Simulation summary

## PtPdTeSe3 (Pc)
optB88-vdW results
remark: doubtful: it relaxed to a cell whose proportions differ from the given one's by over 8%
ΔEf: -0.2 eV/atom

## rock-salt indium phosphide (Fm-3m)
PET-MAD-S 1.6 (machine-learned potential) results
ΔEf: -0.1 eV/atom
measured: InP (F-43m): formation enthalpy -75 kJ/mol, or -0.39 eV/atom (298 K, thermochemical tables)

## Ti3NbN4 (Pm-3m)
vdW-DF-C09 results
ΔEf: -2.1 eV/atom

## SrMn3Pt4O12 (Im-3)
PBE+U results
ΔEf: -1.5 eV/atom

## Ni2Ta2O7 (Ima2)
PBE+U results
ΔEf: -2.4 eV/atom

## Sn2HfSiO8 (C2)
MACE-MPA-0+D3(BJ) (machine-learned potential) results
ΔEf: -2.3 eV/atom

## Zr2MoN3 (Immm)
PBEsol results
remark: doubtful: it includes the strain energy of another functional's geometry
ΔEf: -1.6 eV/atom

## TiVCN (R3m)
PBE results
ΔEf: -1.1 eV/atom

## ScAlN2 (I4_1/amd)
MACE-MPA-0 (machine-learned potential) results
ΔEf: -1.5 eV/atom

## MgGe2ZrO5 (P3m1)
r²SCAN+rVV10 results
ΔEf: -2.1 eV/atom

## PtPdNi2Si2Ge2 (Pm)
PET-OMat-S (machine-learned potential) results
ΔEf: -0.4 eV/atom

## Ta2Nb2WSi5 (R-3m)
PET-OMat-S (machine-learned potential) results
ΔEf: 0.0 eV/atom

## Li2TaNbO6 (R3)
AM05 results
remark: doubtful: it includes the strain energy of another functional's geometry
ΔEf: -2.6 eV/atom

## KIF2 (R-3m)
SevenNet-0 (machine-learned potential) results
ΔEf: -1.8 eV/atom

## Bi2TaNb3Ge4Sb2 (I4mm)
WC results
ΔEf: -0.2 eV/atom

## TiMg (P4/mmm)
r²SCAN+rVV10 results
remark: doubtful: it includes the strain energy of another functional's geometry
ΔEf: 0.2 eV/atom

## iron monosilicide (FeSi) (Fm-3m)
PET-OMat-S (machine-learned potential) results
remark: not the ground state
ΔEf: 0.3 eV/atom
measured: FeSi (P213): formation enthalpy -19 kcal/mol (298 K)

## Ge3Si (Cm)
PW91 results
remark: doubtful: it includes the strain energy of another functional's geometry
ΔEf: 0.0 eV/atom

## Ag6TiV2F18 (P1)
PBE+U results
ΔEf: -2.4 eV/atom

## MnCd2S3 (I-4m2)
optB86b-vdW results
remark: doubtful: it includes the strain energy of another functional's geometry
ΔEf: -0.7 eV/atom

## BaCaHf2O6 (P4/mmm)
MACE-MPA-0 (machine-learned potential) results
ΔEf: -3.5 eV/atom

## Hf5C4N (R-3m)
revTPSS results
remark: doubtful: it includes the strain energy of another functional's geometry
ΔEf: -1.3 eV/atom

## Li4CoF7 (F-43m)
r2SCAN results
remark: doubtful: it includes the strain energy of another functional's geometry
ΔEf: -2.7 eV/atom

## Cs3Mn2FeF9 (P6_3/mmc)
PBE+U results
ΔEf: -2.9 eV/atom